Calculated properties

DFT (r2SCAN) run on FeZn15 (P-6m2) finished: formation enthalpy = 0.01 eV atom⁻¹
r²SCAN+rVV10 run on FrAg2AuS2 (C2/m) finished: formation enthalpy = -0.49 eV atom⁻¹
DFT (r2SCAN) run on hexagonal Ba5Ga2Al3Pb (P-6m2, No. 187) finished: formation enthalpy = -0.53 eV atom⁻¹
DFT (r2SCAN) run on triclinic SrCa2Si3O9 (P-1, No. 2) finished: formation enthalpy = -3.27 eV atom⁻¹
DFT (r2SCAN) run on ScHf2P3 (Pnma) finished: formation enthalpy = -1.51 eV atom⁻¹
DFT (r2SCAN) run on orthorhombic Y2Mn3Ge5 (Ibam, No. 72) finished: formation enthalpy = -0.45 eV atom⁻¹
DFT (r2SCAN) run on orthorhombic Mg14AlSi (Amm2, No. 38) finished: formation enthalpy = 0.04 eV atom⁻¹
r²SCAN+rVV10 run on triclinic Fr2Hg3Sn2S8 (P-1, No. 2) finished: formation enthalpy = -0.65 eV atom⁻¹
r²SCAN+U run on monoclinic Ba3Ce2(CO3)5F2 (C2/m, No. 12) finished: formation enthalpy = -2.75 eV atom⁻¹
DFT (r2SCAN) run on Ca4YPd5 (P4/mmm) finished: formation enthalpy = -0.72 eV atom⁻¹
r²SCAN+rVV10 run on triclinic CH3NH3C4H5O6 (P1, No. 1) finished: formation enthalpy = -0.69 eV atom⁻¹
DFT (r2SCAN) run on triclinic K2AgAcF8 (P-1, No. 2) finished: formation enthalpy = -2.92 eV atom⁻¹
DFT (r2SCAN) run on hexagonal ZrRhSi (P-62m, No. 189) finished: formation enthalpy = -1.12 eV atom⁻¹
DFT (r2SCAN) run on tetragonal CaLa2Au2 (P4/mbm, No. 127) finished: formation enthalpy = -0.74 eV atom⁻¹
DFT (r2SCAN) run on orthorhombic ZrNbMo (Imma, No. 74) finished: formation enthalpy = -0.07 eV atom⁻¹
DFT (r2SCAN) run on Fe2IrPt9 (P4/mmm) finished: formation enthalpy = -0.16 eV atom⁻¹
DFT (r2SCAN) run on monoclinic CuAl2O4 (Cm, No. 8) finished: formation enthalpy = -2.51 eV atom⁻¹; vs expt.: CuAl2O4 (Fd-3m): formation enthalpy = -2.701 eV/atom (powder, DSC of the reaction with CO)
r²SCAN+rVV10 run on Y3Ru2 (I4/mmm) finished: formation enthalpy = -0.32 eV atom⁻¹
DFT (r2SCAN) run on tetragonal HfPd6Ga (P4/mmm, No. 123) finished: formation enthalpy = -0.69 eV atom⁻¹
DFT (r2SCAN) run on La5PtGa2 (Pbam) finished: formation enthalpy = -0.68 eV atom⁻¹
r²SCAN+rVV10 run on SnBiSb2 (R-3m) finished: formation enthalpy = 0.02 eV atom⁻¹
DFT (r2SCAN) run on hexagonal Zr3Ni2AuZn3 (P-62m, No. 189) finished: formation enthalpy = -0.48 eV atom⁻¹
DFT (r2SCAN) run on MgTi2C (R-3m) finished: formation enthalpy = -0.55 eV atom⁻¹
r²SCAN+rVV10 run on Ba3Ca2Bi4 (C2/m) finished: formation enthalpy = -1.07 eV atom⁻¹